First-principles data

| Compound | Space group | Case | Method | Volume [Å³ per atom] | expt. |
|---|---|---|---|---|---|
| rock-salt yttrium bismuthide | Fm-3m, cubic | - | r2SCAN | 32 | - |
| YAsS | Pnma | - | r2SCAN+rVV10 | 21 | - |
| zirconium ditelluride (ZrTe2) | Fd-3m, cubic | - | r2SCAN | 32 | - |
| BaMg3Sn9 | C2/m, monoclinic | - | r2SCAN | 27 | - |
| HgSn3SbP | P2_1/m, monoclinic | - | r2SCAN | 28 | - |
| Cd4BeS5 | I-4, tetragonal | - | r2SCAN+rVV10 | 22 | - |
| PtIn15Se16S8 | Cm, monoclinic | - | r2SCAN+rVV10 | 32 | - |
| Al7RhTi8N16 | P-1, triclinic | - | r2SCAN | 9 | - |
| cuprite cuprous oxide | - | - | HSE06 | 13 | volume = 12.96 Å³/atom (diffraction) |
| Ir2HfSi | Cmcm, orthorhombic | - | r2SCAN | 15 | - |
| L12 ScPd3 | - | spin polarisation off | r2SCAN | 16 | ScPd3 (Pm-3m): volume = 15.50 Å³/atom (diffraction) |
| Y4TiN4 | R-3m | - | r2SCAN | 15 | - |
| Ba2Ag2Te3 | C2/m, monoclinic | - | SCAN | 33 | - |
| LaPt2Al | Pnma, orthorhombic | - | r2SCAN | 20 | - |
| Cs16SrHg7I8Br24 | Cm, monoclinic | - | HSEsol | 43 | - |
| sodium zirconate (Na2ZrO3) | C2/m, monoclinic | - | r2SCAN | 12 | - |
| Ag3SbS4 | I-42m, tetragonal | - | r2SCAN | 24 | - |
| Sr6MnO8 | Fm-3m | - | r2SCAN | 17 | - |
| Cu2MgZrSe4 | I-42m, tetragonal | - | r2SCAN+rVV10 | 24 | - |
| Pr3Ni4Ga4 | Immm, orthorhombic | - | r2SCAN | 19 | - |
| Ba2ZnF6 | I4/mmm, tetragonal | - | r2SCAN | 15 | - |
| LaAu2Si2 | I4/mmm, tetragonal | - | r2SCAN | 20 | volume = 19.15 Å³/atom (diffraction) |
| Ti4CN3 | R-3m | - | r2SCAN | 10 | - |
| CaAg6Si2 | P4/mmm, tetragonal | - | r2SCAN | 18 | - |
| La2MgIrO6 | P2_1/c, monoclinic | - | r2SCAN | 12 | - |
| Rh2BiSb | P-6m2, hexagonal | - | r2SCAN+rVV10 | 20 | - |
| TlBeAsO4 | Pna2_1, orthorhombic | - | r2SCAN | 14 | - |
| Ag3Sb4Te8 | R-3m, rhombohedral | - | r2SCAN+rVV10 | 29 | - |
| Zr4RhGa | I422, tetragonal | - | r2SCAN | 20 | - |
| Li10Zn4O9 | P4_2/nmc, tetragonal | - | r2SCAN | 9 | - |
| Ca2MnF6 | P-3m1, trigonal | - | r2SCAN+U | 13 | - |
| VZn2Al | P4/mmm, tetragonal | spin polarisation off | r2SCAN | 14 | - |